DFT results

tetragonal GaInZnGeAs4 (space group I-4) by DFT-HSE06 → calculated band gap 0.86 eV
PdAgAu2 (space group P4/mmm) by DFT-r2SCAN → calculated band gap 0.00 eV
trigonal Al2Co4O9 (space group P-3c1), start: r²SCAN by GW (G0W0 from r2SCAN) → calculated band gap 2.20 eV
rhombohedral FeCsF6 (space group R-3) by r2SCAN+U → calculated band gap 2.67 eV
monoclinic ZrPb6O8 (space group P2_1/c) by DFT-r2SCAN → calculated band gap 1.92 eV
LiNbO3-type lithium metatantalate by DFT-HSE06 → calculated band gap 5.42 eV; vs experiment: band gap = 4.7 eV
monoclinic GaRbCs2OS2 (space group P2_1/c) by DD-r2SCANH with spin-orbit coupling → calculated band gap 4.88 eV
SrThRu8P24 (space group Pm-3) by DFT-HSE06 → calculated band gap 0.13 eV
rhombohedral Bi3LaGe3Se9S3 (space group R3c) by DFT-HSE06 → calculated band gap 1.89 eV
thortveitite (scandium pyrosilicate) by DFT-HSE06 → calculated band gap 6.42 eV
rhombohedral Sr2AlTaO6 (strontium aluminum tantalate) (space group R-3m) by DFT-HSE06 → calculated band gap 4.17 eV
tetragonal Cd2AsI (space group I-42d) by HSE06+D3 → calculated band gap 1.56 eV
monoclinic AuS (gold monosulfide) (space group C2/m) by DFT-HSE06 → calculated band gap 0.98 eV
monoclinic Ta2SrSi4O14 (space group Cm) by DD-RSH-CAM with spin-orbit coupling → calculated band gap 7.65 eV
monoclinic Nb8Bi2SrO8F32 (space group P2) by r2SCANh → calculated band gap 5.75 eV
rhombohedral Bi3LuO6 (space group R3) by DFT-r2SCAN → calculated band gap 2.66 eV
tetragonal In10ZnCs8 (space group P4/nnc) by DD-r2SCANH with r2SCAN's spin-orbit coupling → calculated band gap 0.50 eV
cubic ordered Ga0.5Al1.5O3 (space group Ia-3) by DFT-HSE06 → calculated band gap 6.19 eV; vs experiment: Ga0.5Al1.5O3 (alloy, R-3c): band gap = 7.88 eV (film, XPS energy-loss onset)
orthorhombic Ga2Nb3Ta2Hf (space group Pmm2) by DFT-r2SCAN → calculated band gap 0.00 eV
trigonal Mg2HfCN4 (space group P-3m1) by DFT-HSE06 → calculated band gap 2.83 eV
rhombohedral Mg3GeSb4B4F34 (space group R3) by DD-r2SCANH with spin-orbit coupling → calculated band gap 8.75 eV
orthorhombic RuTeSe (space group Pca2_1) by DFT-HSE06 → calculated band gap 0.94 eV
BiSbAsTe3SI (space group Pm) by DFT-HSE06 → calculated band gap 0.93 eV
tetragonal Zn10Si9As16Te4 (space group I-4) by r2SCANh → calculated band gap 1.94 eV